When TiZrGe2As2 (space group P4mm) is calculated with r2SCAN, the density of states within about 0.2 eV of the Fermi energy is 0.349 states/eV per atom, the G_VRH is 78.56 GPa, the Hill-averaged Young's modulus is 193.0 GPa, the C11 is 236.6 GPa, the C12 is 64.67 GPa and the C13 is 57.11 GPa. We ran r2SCAN on orthorhombic Cd1 Te3 Zn2 (space group Cmc21, no. 36) and found that its formation energy from the elements is -0.55 eV/atom. When orthorhombic Ni1 P2 (space group Pnnm, no. 58) is calculated with PBEsol, the density of states within about 0.2 eV of the Fermi energy is 0.256 states/eV per atom, the G_VRH is 86.43 GPa, the Hill-averaged Young's modulus is 219.6 GPa, the Poisson's ratio (Voigt–Reuss–Hill average) is 0.271, the longitudinal sound velocity vl (polycrystalline) is 7.435 km s⁻¹ and the polycrystalline transverse sound velocity is 4.170 km s⁻¹. When tetragonal Ag2 Gd3 Ni1 (space group P4/mmm, no. 123) is calculated with r2SCAN, the net magnetization is 3.74 Bohr magnetons per atom. When tetragonal As1 Bi1 K2 Mg2 (space group P4mm, no. 99) is calculated with r2SCAN, the volume is 30.1 A^3/atom. When A15 Nb3Au is calculated with PBEsol (remark: without LO-TO splitting), the highest Γ-point phonon frequency is 235 cm⁻¹. When tetragonal Ag1 Cu1 Hg1 I4 (space group I-4, no. 82) is calculated with r2SCAN, the volume is 35.8 A^3/atom. When Ga2As2STe5 (space group R3m) is calculated with r²SCAN+rVV10 (remark: without LO-TO splitting), the highest Γ-point phonon frequency is 255 cm⁻¹. We ran PBEsol on Cd4HgS4Se (space group R3m) and found that its compression modulus is 59 GPa. When cubic BaMoO3 (uniaxially strained by +1% along [001], zero transverse strain) is calculated with HSE12s (remark: without LO-TO splitting), the highest Γ-point phonon frequency is 545 cm⁻¹. When tungstenite (WS2) (space group P63/mmc, no. 194) (applied [0001]–[1-100] shear of +6.75%) is calculated with LDA+SOC, the calculated minimum direct band gap is 1.619 eV. In experiments on unstrained WS2 (P63/mmc), the smallest direct gap is 1.97 eV (spectroscopic ellipsometry). When VWIrNi (space group Pmmm) is calculated with LDA, the formation energy from the elements is -0.27 eV/atom. When BaVN3 (space group Cmcm) is calculated with PBEsol+DMFT, the largest paramagnetic-state d-shell local moment at long times is 0.000 Bohr magnetons and the max. d-shell μ_inst is 1.629 Bohr magnetons. We ran r2SCAN on rhombohedral Ge3 Si1 Sn4 (space group R3m, no. 160) and found that its wavenumber of the lowest-lying optical phonon at the Brillouin zone centre (negative if imaginary) is 33.47 cm⁻¹. When tetragonal Cu3 In1 Y2 (space group P4mm, no. 99) (lattice parameters set to Y2AgCu3 values) is calculated with HSE03+SOC, the calculated Eg is 0.00 eV. We ran PET-OMAD-S (machine-learned potential) on In2Al4P3Sb3 (space group P3m1) (on the lattice of In2Ga4P3Sb3) and found that its wavenumber of the lowest-lying optical phonon at the Brillouin zone centre (negative if imaginary) is 30.22 cm⁻¹.